Simulation summary

[GGA-PBEsol] ThCoSi₃ (No. 107): atomic volume = 16 Å3/atom
[GGA-PBEsol] zinc-blende MgSe: atomic volume = 26 Å3/atom
[rev-vdW-DF2] SrCaBr₄ (No. 166): atomic volume = 32 Å3/atom
[GGA-PBEsol] B1 RbCl: atomic volume = 35 Å3/atom; vs experiment: volume 35.60 Å³/atom (diffraction)